Computed values

ThRh (Pnma)
functional: r²SCAN
volume: 23 Å³/atom

IrSBr (R3̄, no. 148)
functional: r2SCAN+rVV10
volume: 20 Å³/atom

Ta₂PdH₂ (I4/mmm, no. 139)
functional: GGA-PBE
volume: 11 Å³/atom

CoCO3 (R-3c)
functional: r2SCAN+U
volume: 9 Å³/atom
experiment: volume = 9.39 Å³/atom (diffraction)

α-ZrNCl
functional: r2SCAN+rVV10
volume: 20 Å³/atom
experiment: ZrNCl (R-3m): volume = 17.29 Å³/atom (diffraction)

Li₈Sm₃Hg₅ (C2, no. 5)
functional: r²SCAN
volume: 21 Å³/atom

NaBH₄ (R3, no. 146)
functional: r²SCAN
volume: 11 Å³/atom

LiSbS₂ (C2/c, no. 15)
functional: r²SCAN
volume: 22 Å³/atom